DFT results

When orthorhombic Ti₃ZrO₈ (space group #21) is calculated with DFT-r2SCAN, the cell volume per atom is 12.1 Å³/atom.
When BaFCl (space group P4/nmm) is calculated with AM05, the cell volume per atom is 23.4 Å³/atom. Experiment gives BaFCl (P4/nmm) a volume of 23.25 Å³/atom (diffraction).